DFT results

Q: What does LDA give for rock-salt lead telluride in Fm-3m, #225?
A: The volume is 32.1 Å³/atom.
Experimentally, it has a volume of 33.61 Å³/atom (298 K, diffraction).

Task: estimate the PBEsol result for ordered Sn0.5Si0.5O2 in C2221, #20.
Answer: volume 16.1 Å³/atom

Q: What does PBEsol+D3 give for RbCsS3 in Cmc21, #36?
A: The volume is 29.1 Å³/atom.

Task: estimate the PBEsol result for ordered Hf0.75Zr0.25Mn2 in P3m1, #156.
Answer: volume 13.6 Å³/atom

Task: estimate the PBEsol result for ordered Mg0.5Cd0.5Se in I-42d, #122.
Answer: volume 27.1 Å³/atom

Task: estimate the PET-OMat-S (machine-learned potential) result for HgCsBr3 in Pm-3m, #221.
Answer: volume 36.8 Å³/atom
As measured, it has a volume of 38.42 Å³/atom (diffraction).

Task: estimate the rVV10 result for alpha-tin monoselenide in Pnma, #62.
Answer: volume 28.8 Å³/atom
Experiment gives SnSe (Fm-3m) a volume of 27.27 Å³/atom (diffraction).

Task: estimate the rigid-ion Morse (force field) result for ordered Ca0.5Ba0.5ZrO3 in P4/mmm, #123.
Answer: volume 14.4 Å³/atom

Task: estimate the MEAM (force field) result for MnFeNi in P3m1.
Answer: volume 11.7 Å³/atom

Task: estimate the MACE-MPA-0 (machine-learned potential) result for Cd2Mg6Hg2S8TeSe in Pm.
Answer: volume 26.0 Å³/atom

Task: estimate the r²SCAN result for ordered Ba0.5Sr0.5TiO3 in R3m, #160.
Answer: volume 12.5 Å³/atom

Task: estimate the PBE result for In2Ni in I4/mcm, #140.
Answer: volume 19.2 Å³/atom

Q: What does PET-MAD-S 1.6 (machine-learned potential) give for GaInAlPSb2 in C2221, #20?
A: The volume is 27.7 Å³/atom.

Q: What does WC give for Sr6SnPbO2 in Fm-3m?
A: The volume is 26.7 Å³/atom.

Task: estimate the PET-OMat-S (machine-learned potential) result for ordered FeSe0.5Te0.5 in P-6m2, #187.
Answer: volume 18.1 Å³/atom

Task: estimate the PBE result for rhombohedral lithium niobate in R3c, #161.
Answer: volume 10.9 Å³/atom
Experiment gives LiNbO3 (R3c) a volume of 10.61 Å³/atom (293 K, diffraction).

Task: estimate the LDA result for ordered Mg0.25Cd0.25Zn0.5Se0.25S0.75 in Cm, #8.
Answer: volume 21.7 Å³/atom

Q: What does PBE give for AlLaSe3 in R3c, #161?
A: The volume is 32.2 Å³/atom.

Task: estimate the PBE result for Bi4Pt4Gd3La in P-43m, #215.
Answer: volume 26.7 Å³/atom

Q: What does PBE give for corundum-type V2O3 in R-3c?
A: The volume is 9.8 Å³/atom.
Measurements on V2O3 (R-3c) find a volume of 9.91 Å³/atom (diffraction).

Q: What does PET-MAD-S 1.6+D3(BJ) (machine-learned potential) give for ordered Al0.75In0.25P0.5As0.25Sb0.25 in Pmm2, #25?
A: The volume is 24.1 Å³/atom.

Q: What does PET-OMat-S (machine-learned potential) give for PdNiSi in F-43m, #216?
A: The volume is 14.1 Å³/atom.

Q: What does WC give for Al4CuPt in I422, #97?
A: The volume is 15.4 Å³/atom.

Q: What does r²SCAN give for half-Heusler lanthanum platinum bismuthide?
A: The volume is 27.8 Å³/atom.